formula  space group  case  method  volume per atom [Å3/atom]  measured
rhombohedral K₃Ag₃SbAs  R3m  -  rVV10  29.6  -
trigonal MgLaNi₂Ga₂  P3̄m1  biaxially strained by +2.4% in the (0001) plane  LDA  17.5  -
cubic Mn₂₃C₆  Fm3̄m  -  CHGNet 0.3.0 (machine-learned potential)  9.8  volume 10.25 Å³/atom (298 K, diffraction)
InGaPAs  Pmm2  -  r²SCAN  24.2  -